Crystal	Space group	Case	Functional	Remark	Volume [Å³ per atom]	experimental value
PtAu2Fe4	Cmmm	-	EAM (force field)	-	13	-
Sc2Cr2CSi2	C2/m, No. 12	8 GPa	MACE-MPA-0 (machine-learned potential)	-	14	-
ordered Zr0.2Ti0.8Te2	P-3m1, No. 164	-	DFT (LDA)	-	26	-
Pd2AgSb	P4/mmm	-	DFT (r2SCAN)	-	17	-
Sc2Y2GaN5	R-3m, No. 166	-	hybrid DFT (HSE06)	-	12	-
SrAuSe2	C2/m, No. 12	-	DFT-PBEsol	-	27	-
D019 Ti3Sn	P63/mmc, No. 194	(0001) biaxial strain, ε = -2%	DFT (r2SCAN)	-	17	-
BaRhIrSn2	P4/nmm, No. 129	-	DFT (r2SCAN)	-	23	-
Y6Ir3CoNi2Zn3	Imm2	-1.5% uniaxial strain along [001]	PET-MAD-S 1.6 (machine-learned potential)	-	19	-
Y2PbSi	Amm2	-	WC	-	25	-
Y2W	I4/mmm, No. 139	-	hybrid DFT (HSE06)	-	27	-
GeCu2O4	C2/c, No. 15	(110) biaxial strain, ε = -1%	MACE-MPA-0 (machine-learned potential)	doubtful: it relaxed to a cell whose proportions differ from the given one's by over 8%	12	-
Ba3SiS4O	R3m, No. 160	0.5 GPa	PBEsol+SOC	-	27	-
TiAl3-type VPt3	-	-3% axial strain in the [001] direction	DFT-PBEsol	-	14	unstrained VPt3 (I4/mmm): volume 14.58 Å³/atom (diffraction)
MgZnPb	P63/mmc, No. 194	-	HSEsol	-	22	-
Ag2InSbSe4	F222, No. 22	-	SevenNet-0 (machine-learned potential)	-	24	-
GePTe3	R-3, No. 148	-	rev-vdW-DF2	-	29	-
Mg6SiGe3	Immm	-	DFT-PBEsol	-	20	-
InAlTe2	Cm	+3% uniaxial strain along [100]	SevenNet-l3i5 (machine-learned potential)	-	34	-
Li2ThN2	P-3m1, No. 164	-	DFT (r2SCAN)	-	13	Li2ThN2 (P-3): volume 13.11 Å³/atom (diffraction)
ordered Cd0.4Hg0.4Zn0.2Se	I-4m2, No. 119	-1% axial strain in the [001] direction	DFT-PBEsol	-	27	-
Ba2IrO4	I4/mmm, No. 139	(100) biaxial strain, ε = +0.8%	hybrid DFT (HSE06)	-	15	-
HfTi2Cr2N5	R3m	-3.6% biaxial strain in the (10-10) plane	SevenNet-0 (machine-learned potential)	-	10	-
C16H4Cl4N4	P-1, No. 2	6 GPa	MACE-MPA-0+D3(BJ) (machine-learned potential)	doubtful: it relaxed to a cell whose proportions differ from the given one's by over 8%	11	C16H4Cl4N4 (P-1) at ambient pressure: volume 12.89 Å³/atom (296 K, diffraction)
CuMnO2	P-1, No. 2	(001) biaxial strain, ε = -1%	SevenNet-0 (machine-learned potential)	-	12	unstrained CuMnO2 (C2/m): volume 11.38 Å³/atom (diffraction)
C3H9ClSi	P21/m, No. 11	2 GPa	r²SCAN+D3(BJ)	-	9	C3H9ClSi (P21/m) at ambient pressure: volume 11.72 Å³/atom (157 K, diffraction)
RuSi	P63/mmc, No. 194	-	DFT-PBEsol	-	14	-
TaSi3CGe3	P3m1, No. 156	-	DFT (r2SCAN)	-	19	-
NbCr5	Cmmm	-	DFT-PBEsol	-	12	-
YPtAlGe	Cmcm, No. 63	(001) biaxial strain, ε = -3%	DFT (r2SCAN)	-	19	-
Ni8Al2P	Immm	-	DFT-PBEsol	-	11	-
PdZn	Pmmn, No. 59	-	DFT-PBEsol	-	14	PdZn (P4/mmm): volume 14.06 Å³/atom (diffraction)